[r2SCAN+rVV10] BiGaO3 (bismuth gallium oxide) (#54): theoretical largest energy gap near the Fermi level = 2.355 eV, theoretical highest occupied to lowest unoccupied eigenvalue gap = 2.355 eV
[evGW@r2SCAN] Zn8SeTe7 (Cm), neutral Te vacancy (site 2 of 5), 32-atom cell: theoretical largest energy gap near the Fermi level = 2.167 eV, theoretical highest occupied to lowest unoccupied eigenvalue gap = 2.167 eV
[HSE06] antifluorite Na2Se, sulfur substituting for selenium, 1 out of 8: theoretical largest energy gap near the Fermi level = 3.040 eV, theoretical highest occupied to lowest unoccupied eigenvalue gap = 3.040 eV
[HSE06+D3(BJ)] ordered TiBr0.5I2.5 (#38): theoretical largest energy gap near the Fermi level = 1.731 eV, theoretical highest occupied to lowest unoccupied eigenvalue gap = 1.731 eV, largest local magnetic moment (spin contribution) = 0.920 μB
[r2SCAN] K2CaHfSe4 (potassium calcium hafnium selenide) (#10): theoretical largest energy gap near the Fermi level = 1.268 eV, theoretical highest occupied to lowest unoccupied eigenvalue gap = 1.268 eV
[sX-LDA] Mg2Al2Se5 (magnesium aluminum selenide) (#164), indium substituting for aluminum, 1 out of 8: theoretical largest energy gap near the Fermi level = 1.615 eV, theoretical highest occupied to lowest unoccupied eigenvalue gap = 1.615 eV
[HSE06] Ga2O3 (R3m): theoretical largest energy gap near the Fermi level = 3.712 eV, theoretical highest occupied to lowest unoccupied eigenvalue gap = 3.712 eV; vs lab value: Ga2O3 (β, monoclinic): band gap = 4.8 eV (approximate)
[HSE12s] HP2-SiS2 (P21/c), Bi substituting for Si (site 1 of 3), 1 in 12 (remark: doubtful: a missing or small moment may come from starting with too little spin, or none): theoretical largest energy gap near the Fermi level = 2.276 eV, theoretical highest occupied to lowest unoccupied eigenvalue gap = 0.000 eV, net μ_spin per cell = 0.000 μB, largest local magnetic moment (spin contribution) = 0.000 μB
[evGW0@r2SCAN] ordered Hg0.5Zn0.5S (#160), neutral zinc-on-mercury antisite defect, cell size N_atoms = 28: theoretical largest energy gap near the Fermi level = 1.266 eV, theoretical highest occupied to lowest unoccupied eigenvalue gap = 1.266 eV
[HSE06] Cu1 O3 Si1 (#51), selenium substituting for copper, 1 out of 8 (remark: not the ground state; doubtful): theoretical largest energy gap near the Fermi level = 2.486 eV; vs lab value: undoped Cu1 O3 Si1 (dehydrated dioptase, R-3): band gap = 3.52 eV (powder, 300 K, UV-VIS reflectance)
[HSE06] ordered Hf0.5Ti0.5O2 (#30): theoretical largest energy gap near the Fermi level = 4.888 eV, theoretical highest occupied to lowest unoccupied eigenvalue gap = 4.888 eV; vs lab value: Hf0.5Ti0.5O2 (orthorhombic, Pbcn): optical gap = 3.42 eV (nanostructure, nanocrystalline sputtered film, allowed indirect transition, optical transmission)
[HSE06] La2PbTiO6 (lanthanum lead titanium oxide) (#146), phosphorus substituting for oxygen (site 1 of 2), 1 out of 24 (remark: doubtful): theoretical largest energy gap near the Fermi level = 1.509 eV